Simulation summary

1. AlInO3 (R3m), -0.5% (0001) biaxial strain: PBEsol calculated smallest direct gap 2.515 eV
2. C3Ti2Zr (I4/mmm): PBEsol formation energy -0.8 eV per atom
3. zinc selenide, -2% (111) biaxial strain: RPBE calculated smallest direct gap 1.239 eV; vs experiment: unstrained ZnSe (F-43m): band gap = 2.58 eV (298 K)
4. wurtzite beryllium oxide: PBEsol elastic constant C13 89.38 GPa, elastic constant C33 474.3 GPa, elastic constant C44 136.9 GPa, Poisson's ratio (Hill average) 0.213, longitudinal speed of sound in a polycrystal 11.84 km/s, transverse speed of sound in a polycrystal 7.150 km/s; vs experiment: C13 = 88.48 GPa (wurtzite, single crystal, 298 K, adiabatic), C33 = 492 GPa (bromellite), C44 = 147.7 GPa (wurtzite, 298 K, ultrasonic), Poisson's ratio = 0.26 (hexagonal, ceramic, 99.5% pure), longitudinal speed of sound = 12.15 km/s (298 K), transverse speed of sound = 7.279 km/s (wurtzite, 298 K, Hill average from single-crystal constants, ultrasonic pulse)
5. CaCd (Pm-3m), cell parameters taken from SrCd: PBEsol bulk modulus 16 GPa
6. cubic boron arsenide (F-43m), +2% (001) biaxial strain: PBEsol hole mass (harmonic mean over directions) 0.217 m_e, shear modulus (Hill average) 122.0 GPa, Young's modulus (Hill average) 275.9 GPa, energy relative to the unstrained cell 10.04 meV/atom, mean in-plane stress, positive in tension 5.780 GPa; vs experiment: unstrained BAs (cubic, F-43m): Young's modulus = 388 GPa (single crystal); unstrained BAs (zincblende, F-43m): shear modulus = 128 GPa (single crystal, averaged)
7. CdPbSe2 (P-4m2): PBEsol calculated band gap 0.7 eV
8. pyrite-type magnesium ditelluride: BLYP volume 32 Å³ per atom; vs experiment: volume = 28.89 Å³/atom (diffraction)
9. AuCu I, under 9 GPa pressure: PET-OMAD-S (machine-learned potential) shear modulus (Hill average) 51.68 GPa, Young's modulus (Hill average) 143.0 GPa, elastic constant C11 263.8 GPa, elastic constant C12 173.9 GPa, elastic constant C13 187.8 GPa, elastic constant C33 216.8 GPa; vs experiment: AuCu (fcc, Fm-3m) at ambient pressure: Young's modulus = 102.97 GPa (polycrystal)
10. hcp silver, +3% uniaxial deformation along [1-100]: SCC-DFTB (tight binding) volume 19 Å³ per atom; vs experiment: unstrained Ag (P63/mmc): volume = 17.81 Å³/atom (diffraction)
11. CdHgS2 (P3m1): PBEsol (remark: without LO-TO splitting) highest zone-center phonon 290 cm⁻¹
12. hexagonal PtSn: PBEsol bulk modulus 147 GPa